DFT results

Q: What does r2SCAN meta-GGA give for GaCr3S6 (P3m1) (remark: the magnetic order is undecided)?
A: The largest site-resolved magnetic moment is 2.75 μ_B, the saturation magnetization is 0.09 T, the magnitude of the spin polarisation P at the Fermi energy is 98 % and the energy of the lowest non-ferromagnetic order relative to the ferromagnetic state is -6 meV per magnetic atom.

Q: What does r2SCAN meta-GGA give for MnOs (#221) (remark: the magnetic order is undecided)?
A: The largest site-resolved magnetic moment is 3.26 μ_B, the saturation magnetization is 1.31 T and the magnitude of the spin polarisation P at the Fermi energy is 81 %.

Q: What does r2SCAN+rVV10 give for Sc2Si (Pnma)?
A: The largest site-resolved magnetic moment is 0.49 μ_B, the saturation magnetization is 0.35 T, the magnitude of the spin polarisation P at the Fermi energy is 15 % and the energy of the lowest non-ferromagnetic order relative to the ferromagnetic state is 26 meV per magnetic atom.

Task: estimate the HSE06 hybrid DFT result for MnV2O5 (#63).
Answer: largest site-resolved magnetic moment 4.03 μ_B, saturation magnetization 0.00 T and energy of the lowest non-ferromagnetic order relative to the ferromagnetic state -19 meV per magnetic atom

Q: What does HSE06 hybrid DFT give for Rb2AgVCl6 (#87) (remark: the magnetic order is undecided)?
A: The largest site-resolved magnetic moment is 1.76 μ_B, the saturation magnetization is 0.00 T and the energy of the lowest non-ferromagnetic order relative to the ferromagnetic state is 0.0 meV per magnetic atom.

Q: What does r2SCAN meta-GGA give for Fe3PbSi2 (#191)?
A: The largest site-resolved magnetic moment is 2.29 μ_B, the saturation magnetization is 0.00 T, the magnitude of the spin polarisation P at the Fermi energy is 0.00 % and the energy of the lowest non-ferromagnetic order relative to the ferromagnetic state is -48 meV per magnetic atom.

Task: estimate the r2SCAN meta-GGA result for MnPt3Cu4 (#71) (remark: the magnetic order is undecided).
Answer: largest site-resolved magnetic moment 4.02 μ_B, saturation magnetization 0.00 T, magnitude of the spin polarisation P at the Fermi energy 0.00 % and energy of the lowest non-ferromagnetic order relative to the ferromagnetic state -2 meV per magnetic atom

Q: What does r2SCANh give for CdMnTe2 (R3m)?
A: The largest site-resolved magnetic moment is 4.49 μ_B, the saturation magnetization is 0.00 T and the energy of the lowest non-ferromagnetic order relative to the ferromagnetic state is -31 meV per magnetic atom.

Q: What does HSE06 hybrid DFT give for MnBO3 (C2/c)?
A: The largest site-resolved magnetic moment is 3.32 μ_B, the saturation magnetization is 0.00 T and the energy of the lowest non-ferromagnetic order relative to the ferromagnetic state is -11 meV per magnetic atom.

Q: What does r2SCAN+U give for LiV4O10 (#31)?
A: The largest site-resolved magnetic moment is 0.64 μ_B, the saturation magnetization is 0.00 T and the energy of the lowest non-ferromagnetic order relative to the ferromagnetic state is -9 meV per magnetic atom.

Task: estimate the r2SCAN+U result for ferric antimonate (FeSbO4) (#109).
Answer: largest site-resolved magnetic moment 4.00 μ_B, saturation magnetization 0.00 T and energy of the lowest non-ferromagnetic order relative to the ferromagnetic state -102 meV per magnetic atom

Q: What does r2SCAN+U give for Ba4FeNbO8 (#65)?
A: The largest site-resolved magnetic moment is 4.00 μ_B, the saturation magnetization is 0.00 T and the energy of the lowest non-ferromagnetic order relative to the ferromagnetic state is -14 meV per magnetic atom.

Task: estimate the r2SCAN+U result for NbV2O7 (#205).
Answer: largest site-resolved magnetic moment 0.34 μ_B, saturation magnetization 0.07 T, magnitude of the spin polarisation P at the Fermi energy 99 % and energy of the lowest non-ferromagnetic order relative to the ferromagnetic state 10 meV per magnetic atom

Task: estimate the r2SCAN+U result for Zr15VO32 (#1) (remark: the magnetic order is undecided).
Answer: largest site-resolved magnetic moment 0.77 μ_B, saturation magnetization 0.02 T and energy of the lowest non-ferromagnetic order relative to the ferromagnetic state 0.0 meV per magnetic atom

Q: What does HSE06 hybrid DFT give for HfV2O6 (C2/m) (remark: the magnetic order is undecided)?
A: The largest site-resolved magnetic moment is 0.72 μ_B, the saturation magnetization is 0.00 T and the energy of the lowest non-ferromagnetic order relative to the ferromagnetic state is -1 meV per magnetic atom.

Task: estimate the revTPSS result for FeCo3 (#187).
Answer: largest site-resolved magnetic moment 2.44 μ_B, saturation magnetization 2.01 T, magnitude of the spin polarisation P at the Fermi energy 65 % and energy of the lowest non-ferromagnetic order relative to the ferromagnetic state 44 meV per magnetic atom

Task: estimate the r2SCAN meta-GGA result for dilithium hexafluoroiridate (Li2IrF6) (#162).
Answer: largest site-resolved magnetic moment 0.51 μ_B, saturation magnetization 0.00 T and energy of the lowest non-ferromagnetic order relative to the ferromagnetic state -5 meV per magnetic atom

Task: estimate the r2SCAN+U result for Bi3FeO7 (#4).
Answer: largest site-resolved magnetic moment 3.90 μ_B, saturation magnetization 0.00 T and energy of the lowest non-ferromagnetic order relative to the ferromagnetic state -35 meV per magnetic atom

Q: What does r2SCAN meta-GGA give for TiV3 (#225)?
A: The largest site-resolved magnetic moment is 1.71 μ_B, the saturation magnetization is 0.17 T and the magnitude of the spin polarisation P at the Fermi energy is 3 %.

Task: estimate the r2SCAN meta-GGA result for NiAs-type manganese monoantimonide (#194).
Answer: largest site-resolved magnetic moment 3.88 μ_B, saturation magnetization 1.00 T, magnitude of the spin polarisation P at the Fermi energy 4 % and energy of the lowest non-ferromagnetic order relative to the ferromagnetic state 80 meV per magnetic atom
Experiment gives MnSb (P63/mmc) an ordered moment of 3.3 μB (NiAs type, powder, for Mn, 293 K, magnetic form factor extrapolated to zero scattering vector, neutron diffraction) and a saturation magnetisation of 0.892 T (298 K).

Q: What does r2SCAN meta-GGA give for ZrCrSi (#62)?
A: The largest site-resolved magnetic moment is 2.72 μ_B, the saturation magnetization is 0.00 T, the magnitude of the spin polarisation P at the Fermi energy is 0.00 % and the energy of the lowest non-ferromagnetic order relative to the ferromagnetic state is -217 meV per magnetic atom.

Q: What does r2SCAN meta-GGA give for orthorhombic dimanganese boride (#70)?
A: The largest site-resolved magnetic moment is 2.55 μ_B, the saturation magnetization is 0.00 T, the magnitude of the spin polarisation P at the Fermi energy is 0.00 % and the energy of the lowest non-ferromagnetic order relative to the ferromagnetic state is -316 meV per magnetic atom.

Q: What does r2SCAN meta-GGA give for Ruddlesden–Popper Sr3V2O7 (I4/mmm) (remark: the magnetic order is undecided)?
A: The largest site-resolved magnetic moment is 0.81 μ_B, the saturation magnetization is 0.16 T and the energy of the lowest non-ferromagnetic order relative to the ferromagnetic state is 0.0 meV per magnetic atom.

Task: estimate the r2SCAN meta-GGA result for lithium ruthenate (Li2RuO3) (#11) (remark: the magnetic order is undecided).
Answer: largest site-resolved magnetic moment 0.58 μ_B, saturation magnetization 0.22 T, magnitude of the spin polarisation P at the Fermi energy 100 % and energy of the lowest non-ferromagnetic order relative to the ferromagnetic state -1 meV per magnetic atom

Task: estimate the r2SCAN+U result for Cu5V2O10 (#2).
Answer: largest site-resolved magnetic moment 0.68 μ_B, saturation magnetization 0.00 T and energy of the lowest non-ferromagnetic order relative to the ferromagnetic state -20 meV per magnetic atom

Task: estimate the r2SCAN+U+rVV10 result for FeTe3O7Cl (#14).
Answer: largest site-resolved magnetic moment 3.84 μ_B, saturation magnetization 0.00 T and energy of the lowest non-ferromagnetic order relative to the ferromagnetic state -22 meV per magnetic atom

Task: estimate the HSE06 hybrid DFT result for Sr2VO(AsO4)2 (#9) (remark: the magnetic order is undecided).
Answer: largest site-resolved magnetic moment 0.72 μ_B, saturation magnetization 0.06 T and energy of the lowest non-ferromagnetic order relative to the ferromagnetic state 0.0 meV per magnetic atom

Q: What does r2SCAN meta-GGA give for Fe2Pt (#141)?
A: The largest site-resolved magnetic moment is 3.14 μ_B, the saturation magnetization is 1.85 T, the magnitude of the spin polarisation P at the Fermi energy is 60 % and the energy of the lowest non-ferromagnetic order relative to the ferromagnetic state is 77.8 meV per magnetic atom.

Q: What does r2SCAN+U give for Mn3W(PO4)6 (R3)?
A: The largest site-resolved magnetic moment is 2.62 μ_B, the saturation magnetization is 0.08 T and the energy of the lowest non-ferromagnetic order relative to the ferromagnetic state is -4 meV per magnetic atom.

Q: What does r2SCAN meta-GGA give for MnPtSb (#216)?
A: The largest site-resolved magnetic moment is 4.12 μ_B, the saturation magnetization is 0.81 T, the magnitude of the spin polarisation P at the Fermi energy is 43 % and the energy of the lowest non-ferromagnetic order relative to the ferromagnetic state is 125 meV per magnetic atom.
When it is measured, the ordered moment is 4.02 μB (half-Heusler, for Mn, spin moment only, XMCD sum rules) and the saturation magnetisation is 0.691 T (bulk value, approximate).

Q: What does r2SCAN meta-GGA give for Mn8Al (#69)?
A: The largest site-resolved magnetic moment is 3.73 μ_B, the saturation magnetization is 0.00 T, the magnitude of the spin polarisation P at the Fermi energy is 0.00 % and the energy of the lowest non-ferromagnetic order relative to the ferromagnetic state is -183 meV per magnetic atom.

Task: estimate the r2SCAN meta-GGA result for Rh2FeSn (#139).
Answer: largest site-resolved magnetic moment 3.38 μ_B, saturation magnetization 0.81 T, magnitude of the spin polarisation P at the Fermi energy 8 % and energy of the lowest non-ferromagnetic order relative to the ferromagnetic state 126.8 meV per magnetic atom
Experimentally, it has a saturation moment per atom of 0.925 μB.